When tetragonal Ba8O21Ti6 in P4/nmm is calculated with r²SCAN+U+rVV10, the density ρ is 5.95 g/cm³ and the energy relative to the most stable decomposition products is 14 meV per atom.

We ran DFT-r2SCAN on tetragonal ordered Ba0.8Sr0.2O in I4/m and found that its average volume per atom is 20.5 Å3/atom.

When orthorhombic ordered Na0.5Li0.5F in Pnma is calculated with DFT-r2SCAN, the density ρ is 2.75 g/cm³, the energy relative to the most stable decomposition products is 39 meV per atom and the cohesive energy is 4.12 eV atom⁻¹.

We ran the study of doping limits (r²SCAN+rVV10, against HSE06's band edges) on monoclinic B5C2N5 in Cc and found that its p-type Fermi-level pinning energy above the valence-band maximum is -1.52 eV and its n-type doping limit below the conduction band minimum is -0.80 eV.

When LaY3O6 in R3 is calculated with DFT-r2SCAN, the ΔHf is -3.77 eV atom⁻¹.

When ScGaO3 in P63cm is calculated with DFT-r2SCAN, the density ρ is 4.97 g/cm³, the energy relative to the most stable decomposition products is -1 meV per atom and the cohesive energy is 6.05 eV atom⁻¹.

When CaTe in P63/mmc is calculated with DFT-HSE06, the computed Eg is 2.46 eV. In the lab, CaTe (Fm-3m) shows an optical gap of 4.1 eV.

We ran DFT-r2SCAN on rhombohedral O2Si in R-3 and found that its density ρ is 1.94 g/cm³ and its cohesive energy is 6.46 eV atom⁻¹. In the lab, O2Si (hexagonal quartz-like) shows a density of 2.65 g/cm³. In the lab, O2Si (phase not stated) shows a cohesive energy of 6.43 eV per atom (heats of formation).

When triclinic GdLa3O24W6 in P1 is calculated with DFT-r2SCAN, the elastic shear modulus is 31 GPa and the tensile modulus is 81 GPa.

We ran G0W0 from r²SCAN on Au3SbS3 in R3c (start: r²SCAN) and found that its minimum over k of Ec(k) − Ev(k) in r2SCAN-based G0W0 is 2.46 eV and its Eg,dir − Eg (G0W0 on r2SCAN) is 0.30 eV.

We ran DFT-r2SCAN on orthorhombic O4Sr2Th in Pbam and found that its average volume per atom is 17.1 Å3/atom.

We ran DFT-r2SCAN on monoclinic ordered Sc2Se0.5S2.5 in C2/m and found that its average volume per atom is 22.2 Å3/atom.

We ran r²SCANh on triclinic La4Mo6O23Te in P1 and found that its ΔHf is -2.59 eV atom⁻¹.

When monoclinic F2Ge4Se7 in C2 is calculated with r²SCAN+rVV10, the density ρ is 4.31 g/cm³, the energy relative to the most stable decomposition products is 35 meV per atom and the cohesive energy is 3.54 eV atom⁻¹.

When trigonal CCo2Cu5Ni2 in P3m1 is calculated with DFT-r2SCAN (remark: the magnetic order is undecided), the maximum local magnetic moment is 1.98 μ_B, the magnetisation μ0M is 0.54 T, the magnitude of the spin polarization at the Fermi level is 49 % and the energy by which FM order is favored over the best competing order is 0.0 meV per magnetic atom.

When the (111) surface of Ag8Mg16Ga7SnPS31 in Cm is calculated with DFT-r2SCAN, the surface energy γ is 0.59 J m-2.